Simulation summary

crystal & symmetry & case & functional & result & lab value \\
\hline
Cs$_3$As & P6$_3$cm & - & SCAN & calculated smallest direct gap 0.31 eV & - \\
CaCu5-type LaNi$_5$ & P6/mmm & - & HSEsol & net magnetic moment μ 0.26 μB per atom & - \\
Tl2Cu2SnS4 & Ibam & - & r2SCAN meta-GGA & unit-cell parameter a 5.288 Å; unit-cell parameter b 11.493 Å; lattice parameter c 13.603 Å & a = 5.379, b = 11.268, c = 13.413 Å (175 K, diffraction, on the paper's own axes) \\
sphalerite-type CuF & - & with r2SCAN cell and atomic positions & RPA & heat of formation -0.95 eV atom⁻¹ & - \\
wurtzite MgTe & - & after r2SCAN+rVV10 structural relaxation & RPA & heat of formation -1.10 eV atom⁻¹ & formation enthalpy = -1.08 eV/atom (wurtzite (B4), 298 K) \\
FeAl & Pm$\bar{3}$m & - & rVV10 & net magnetic moment μ 0.34 μB per atom & - \\
β-NaFeO2-type ZnGeN$_2$ & - & with r2SCAN cell and atomic positions & B3LYP & calculated smallest direct gap 3.64 eV & band gap = 3.3 eV (orthorhombic) \\
La$_{10}$OSe$_{14}$ & I4$_1$/acd & - & revPBE & calculated smallest direct gap 1.64 eV & - \\
Heusler Ru$_2$TiSn & - & - & r2SCAN+D3 & cell volume per atom 15.1 Å³/atom & - \\
zinc-blende BeTe & - & with r2SCAN cell and atomic positions & QSGW & calculated smallest direct gap 5.45 eV & smallest direct gap = 4.1 eV (zinc blende, 300 K, optical reflection) \\
rock-salt CaSe & Fm-3m & on the r2SCAN+rVV10 structure & mTASK & calculated smallest direct gap 4.81 eV & smallest direct gap = 4.9 eV \\
rock-salt KCl & Fm-3m & on the r2SCAN+D4 structure & r2SCAN meta-GGA & ε$_∞$ 2.26 & electronic permittivity = 2.1 (NaCl type, infrared reflectivity oscillator fit) \\